- HoBi2O4Cl (P4/mmm): SCAN+rVV10 volume 16.4 Å³/atom [experiment: volume 16.46 Å³/atom (diffraction)]
- GaSn (P-6m2, hexagonal): MACE-MPA-0 (machine-learned potential) volume 23.8 Å³/atom
- Al5Co2IrNi2 (P2/m, monoclinic): SevenNet-l3i5 (machine-learned potential) volume 12.3 Å³/atom
- Nb3Ru4In (R-3m): vdW-DF3-opt2 volume 15.9 Å³/atom
- ordered Al0.25Sc0.5In0.25N (P2/m, monoclinic): GGA-PBEsol volume 10.9 Å³/atom
- ordered Hf0.25Zr0.75S1.5Se0.5 (R-3m, rhombohedral): HSE volume 24.2 Å³/atom
- BCuTi (P-3m1, trigonal), biaxially strained by -1.5% in the (0001) plane: r²SCAN volume 11.4 Å³/atom
- AlCdCl5 (Immm, orthorhombic): optB88-vdW volume 25.5 Å³/atom
- AlCo2Mn (P4/mmm, tetragonal): r²SCAN volume 11.4 Å³/atom
- double perovskite Cl6Cs2NaSm, external pressure of 4 GPa: r²SCAN volume 27.9 Å³/atom
- C7H6N4Se3 (P-1, triclinic): r²SCAN+D3(BJ) volume 12.8 Å³/atom
- Pb5SnSe6 (P-3m1), +1% biaxial strain in the (11-20) plane: GGA-PBEsol volume 28.4 Å³/atom
- Ni2Ag2Sn3 (Amm2): GGA-PBEsol volume 18.6 Å³/atom
- GaIn2Sb3 (C2/m, monoclinic): r²SCAN (remark: doubtful: it relaxed to a cell whose proportions differ from the given one's by over 8%) volume 27.2 Å³/atom
- CdI3Li (C2/m, monoclinic): optB88-vdW volume 37.7 Å³/atom
- Al4IrPt3Sr2 (P-4m2, tetragonal): GAM volume 19.8 Å³/atom
- Cr2Ga (I4/mcm, tetragonal): vdW-DF3-opt2 volume 12.9 Å³/atom
- antiperovskite Sr3SnO (Pm-3m), -1% biaxial strain in the (001) plane: r²SCAN volume 27.0 Å³/atom
- ordered Ti2Sn0.5Si0.5C (P-6m2, hexagonal), -1% uniaxial deformation along [11-20]: r²SCAN volume 13.8 Å³/atom
- SrAu2GeS2Se2 (P1): GGA-PBEsol (remark: doubtful: it relaxed to a cell whose proportions differ from the given one's by over 8%) volume 24.9 Å³/atom
- Br4Cl2LuY (C2, monoclinic): HSE06+D3 volume 35.0 Å³/atom
- Ir2Ni4In2C (P4/mmm): MACE-MPA-0 (machine-learned potential) volume 13.1 Å³/atom
- Nb7C2N5 (Immm), +1% biaxial strain in the (010) plane: r²SCAN volume 11.1 Å³/atom
- GeHf3Si2V3 (P-62m, hexagonal): PET-OMat-S (machine-learned potential) volume 16.3 Å³/atom